First-principles data

evGW0@r2SCAN run on 2H-YCuO2 (P63/mmc), -2.4% biaxial strain in the (10-10) plane finished: theoretical band gap = 3.7 eV; vs experiment: unstrained YCuO2 (phase not stated): optical gap = 3.5 eV
v2-sregTM run on Hf3PbO (Cmcm), -3% (010) biaxial strain finished: theoretical band gap = 0.0 eV
HSE06+D3(BJ) run on C3H9In (P42/n) finished: theoretical band gap = 5.1 eV
HSE06 hybrid DFT run on HfTi7N8O4 (Imm2), at the lattice parameters of HfZr7N8O4 finished: theoretical band gap = 1.9 eV
HSE06+D3 run on ScSCl (R3m) finished: theoretical band gap = 3.8 eV
HSE12s run on Zr2S (P6_3/mmc), pressure: 5 GPa finished: theoretical band gap = 0.0 eV
TASK run on A15 Ta3Au (Pm-3n), +2.4% uniaxial strain along [110] finished: theoretical band gap = 0.0 eV; vs experiment: unstrained Ta3Au (A15, Pm-3n): band gap = 0 eV (a metal, no gap)
CAM-B3LYP run on Cd3Mg4SSe6 (Cm) finished: theoretical band gap = 5.3 eV
HSE06 hybrid DFT run on MgSnSSe (P2/m), pressure: 9 GPa finished: theoretical band gap = 0.0 eV
DFT (PBEsol) run on In5N2Sb3 (Imm2), at 1 GPa finished: theoretical band gap = 0.0 eV
DFT-LDA run on L21 TiCu2Al, +2.4% (111) biaxial strain finished: theoretical band gap = 0.0 eV
r2SCAN meta-GGA run on CrHf2NbN4 (C2/m), at the lattice parameters of CrTi2NbN4 finished: theoretical band gap = 0.0 eV
r2SCAN meta-GGA run on Ca2C (Fm-3m) finished: theoretical band gap = 0.4 eV
HSE06 hybrid DFT run on BaMnSb2O8 (C2/m) finished: theoretical band gap = 3.3 eV
HSE06 hybrid DFT run on CuV2O6 (copper metavanadate) (P-1) (remark: doubtful: the cell's symmetry or starting geometry may have kept it from a lower structure) finished: theoretical band gap = 3.3 eV
r2SCAN meta-GGA run on Cs2Cu2Cd2Se3S (Cm), +1.5% uniaxial strain along [100] finished: theoretical band gap = 2.2 eV
r2SCAN meta-GGA run on Ga4AlBAs6 (P3m1), at the lattice parameters of Ga4AlBP6 finished: theoretical band gap = 0.5 eV
r2SCAN+rVV10 run on Ni2PdIn2 (P3m1) finished: theoretical band gap = 0.0 eV
HSE06 hybrid DFT run on In5N3Sb2 (R3m) finished: theoretical band gap = 0.0 eV
HSE06 hybrid DFT run on NaBaCdP (P4/nmm) finished: theoretical band gap = 0.0 eV
MS1 run on P (phosphorus) (Pa-3), pressure: 3 GPa finished: theoretical band gap = 0.0 eV; vs experiment: P (orthorhombic layered black phosphorus, Cmce) at ambient pressure: band gap = 0.3 eV (electrical measurements)
HSE06+D3(BJ) run on C4H6N4O3S2 (P-1), at 6 GPa finished: theoretical band gap = 4.1 eV
DFT (PBEsol) run on Ag2SiTe3 (Imm2), +0.75% uniaxial strain parallel to [100] finished: theoretical band gap = 0.0 eV
vdW-DF-cx run on CaZn7O8 (P3m1) finished: theoretical band gap = 1.3 eV
GFN1-xTB (tight binding) run on TiSnPt2S8 (C2/m), -0.8% uniaxial strain along [001] finished: theoretical band gap = 0.4 eV
r2SCAN+rVV10 run on Ru3GaC (Pm-3m), at the lattice parameters of Co3GaC finished: theoretical band gap = 0.0 eV
DFT-LDA run on ZrTe5 (zirconium pentatelluride) (Cmcm), -3% (001) biaxial strain finished: theoretical band gap = 0.0 eV; vs experiment: unstrained ZrTe5 (orthorhombic Cmcm): band gap = 0.01 eV (single crystal, 2 K, magneto-optical transmission)
HSE06 hybrid DFT run on rhombohedral LaGaO3 (R-3c), +1.8% shear strain between [0001] and [1-100] finished: theoretical band gap = 5.4 eV; vs experiment: unstrained LaGaO3 (orthorhombic perovskite, Pnma): band gap = 4.4 eV
DFT (PBEsol) run on Ta4Cr3C7 (R3), magnetic ordering: UUD finished: theoretical band gap = 0.0 eV
PBEsol+DMFT run on NiPtSi2 (Pmc2_1) finished: theoretical band gap = 0.0 eV
GW (G0W0@PBEsol) run on Zr3TiO8 (P-43m), pressure: 7.5 GPa finished: theoretical band gap = 5.5 eV
AM05+SOC run on Hf4MoN3 (P6_3/mmc) finished: theoretical band gap = 0.0 eV